Cs2OsBr6 (Fm-3m): calculated and measured properties

Lattice constant a. Calculations give 10.56 Å with GGA-PBEsol. Experiment gives 10.646 Å (single crystal, 250 K, single-crystal X-ray diffraction), 10.71 Å and 10.576 Å (single crystal, 80 K, single-crystal X-ray diffraction).